DFT results

Pb2SnF8 [C2/m]
functional: DFT-PBEsol
remark: doubtful
hole effective mass mh* harmonically averaged over directions: 2.045 mₑ

BaIr2BAs [I4mm]
functional: DFT-PBEsol
calculated energy band gap: 0.00 eV

Hg7S3SeTe3 [R3m]
functional: PET-OMat-S (machine-learned potential)
volume per atom: 31.7 Å^3/atom

BaMg2Cu2 [I4/mmm]
functional: PET-MAD-S 1.6 (machine-learned potential)
arithmetic mean of the Voigt and Reuss shear moduli: 14.09 GPa
Hill-averaged Young's modulus: 37.86 GPa
elastic stiffness coefficient c11: 53.41 GPa
elastic stiffness coefficient c12: 35.68 GPa
elastic stiffness coefficient c13: 33.68 GPa
elastic stiffness coefficient c33: 49.87 GPa

Co2Si [Fm-3m], +1% biaxial strain in the (001) plane
functional: r²SCAN+rVV10
volume per atom: 11.9 Å^3/atom
experimental value: unstrained Co2Si (Pnma): volume 10.89 Å³/atom (diffraction)

MgMoO4 [Cmcm]
functional: DFT-r2SCAN
remark: doubtful
conduction-band effective mass: 3.17 mₑ

Ga5PAsSb3 [R3m], in the unit cell of In5PAsSb3
functional: DFT-PBEsol
remark: without LO-TO splitting
highest-frequency Γ mode without LO–TO splitting: 268 cm^-1

Rb2SnTeO6 [R3]
functional: DFT-PBEsol
arithmetic mean of the Voigt and Reuss shear moduli: 30.58 GPa
Hill-averaged Young's modulus: 78.74 GPa
elastic stiffness coefficient c11: 151.4 GPa
elastic stiffness coefficient c12: 74.52 GPa
elastic stiffness coefficient c13: 24.08 GPa

InGaPSb [Pmm2], +3% isotropic strain within the (100) plane
functional: WC
E_strain: 17.70 meV atom⁻¹
average in-plane stress (σxx + σyy)/2 (tensile > 0): 3.186 GPa

Au2AgAl [P4/mmm]
functional: r²SCAN+D3(BJ)
ΔHf: -0.25 eV atom⁻¹

Mg2SeTe [R3m]
functional: DFT-PBEsol
calculated direct band gap: 1.659 eV

Rb2Li2ZrTe4 [C222]
functional: B1WC
calculated energy band gap: 2.46 eV

pyrite-type SnO2 [Pa-3], -0.5% uniaxial strain along [111]
functional: DFT-PBEsol
calculated direct band gap: 0.924 eV
experimental value: unstrained SnO2 (tetragonal, P42/mnm): band gap 3.6 eV

Ti2Al5Ag [Amm2]
functional: DFT-PBEsol
volume per atom: 15.6 Å^3/atom

YGaCO [R-3m], uniaxial ε_[1-100] = -4.5%, ε⊥ = 0
functional: DFT-PBEsol
E_strain: 28.52 meV atom⁻¹
axial stress under uniaxial loading (tensile positive): -15.64 GPa

Sc2NO [R-3m]
functional: DFT-PBEsol
incompressibility: 200 GPa